First-principles data

At the r2SCAN meta-GGA level, W2Si3C5 [Imm2] (+3% uniaxial deformation along [010]) shows a lattice constant b of 15.95 Å.

At the PET-MAD-S 1.6 (machine-learned potential) level, AlB2-type tantalum diboride (+3.6% uniaxial deformation along [11-20]) shows an energy relative to the unstrained cell of 14.75 meV/atom and a uniaxial stress, positive in tension of 14.12 GPa.

At the MACE-MPA-0 (machine-learned potential) level, FeRuTiGe [F-43m] shows a shear modulus (Hill average) of 111.6 GPa, a Young's modulus (Hill average) of 293.2 GPa, an elastic constant C11 of 412.6 GPa, an elastic constant C12 of 187.8 GPa, an elastic constant C44 of 111.0 GPa and a Poisson's ratio (Hill average) of 0.314.

At the r2SCAN meta-GGA level, Ni2Sr3O5 [Cmmm] shows a density of 5.623 g/cm³, a mean distance to the nearest neighbour of 2.089 Å, a lattice constant a of 3.823 Å, a lattice constant b of 20.63 Å, a lattice constant c of 3.446 Å and a mean distance from the Ni site to its 4 nearest neighbours of 1.912 Å.

According to PBEsol+DMFT, Ti4N3O [Cmmm] has a calculated band gap of 0.00 eV.

According to r2SCAN meta-GGA, alpha-molybdenum diboride [P6/mmm] (under biaxial strain of +1.5% in the (11-20) plane) has a volume of 8.9 Å³/atom. In experiments on unstrained MoB2 (P6/mmm), the volume is 8.36 Å³/atom (diffraction).

According to r2SCAN meta-GGA, GaAg2AsSe4 [I-4] has a hole mass (harmonic mean over directions) of 0.643 m_e and a median energy of the optical transitions of 3.252 eV.

At the PET-OMat-S (machine-learned potential) level, Sn2AlNi9 [I4/mmm] (I4/mmm chemical order, 67% hetero-pairs) shows a transverse speed of sound in a polycrystal of 2.958 km/s and an elastic Debye temperature of 425.3 K.

According to HSE06 hybrid DFT, CrFBr2 [Immm] (same cell size and shape as CrFCl2) has a net moment of 0.75 μB/atom.

According to DFT (PBEsol), MgCaSrH6 [P3m1] has an elastic constant C13 of 29.04 GPa, an elastic constant C33 of 101.2 GPa, an elastic constant C44 of 43.67 GPa, a Poisson's ratio (Hill average) of 0.181, a longitudinal speed of sound in a polycrystal of 6.295 km/s and a transverse speed of sound in a polycrystal of 3.929 km/s.

According to DFT (PBEsol), Al4CuMn3 [Pmmm] (under biaxial strain of -1.2% in the (001) plane) has a longest distance from Cu to its first shell of neighbours of 2.950 Å and a strain normal to the (001) plane of 0.633 %.

At the r2SCAN meta-GGA level, RhIrFe4Si2 [P-4m2] shows a volume of 12.1 Å³/atom.